{"formula": "Sm₂Ge₂O₇", "sg": "C2/m", "xc": "HSE", "remark": "4f levels left out", "calculated least direct gap [eV]": 5.73}
{"formula": "BaGe₂O₅", "sg": "C2/c", "xc": "HSE", "calculated least direct gap [eV]": 4.98}
{"formula": "Pr₂CF₂", "sg": "P3̄m1", "xc": "HSE", "remark": "4f levels left out", "calculated least direct gap [eV]": 1.54}
{"formula": "BaLa2Sc2O7", "sg": "P42/mnm", "xc": "HSE", "calculated least direct gap [eV]": 5.38}
{"formula": "NaSbS₂", "sg": "C2/m", "xc": "HSE", "calculated least direct gap [eV]": 0.77, "measured": "NaSbS2 (alloy, Fm-3m): smallest direct gap = 2.0 eV (film, optical absorption)"}
{"formula": "YGaTeO₆", "sg": "P3̄1c", "xc": "HSE", "calculated least direct gap [eV]": 5.43}
{"formula": "InGaAsP", "sg": "R3m", "xc": "HSE06+D3", "calculated least direct gap [eV]": 0.84, "density [g/cm³]": 5.16, "energy above competing phases [meV/atom]": 87}
{"formula": "SrSc₂O₄", "sg": "Fd3̄m", "xc": "r²SCAN", "calculated least direct gap [eV]": 4.47}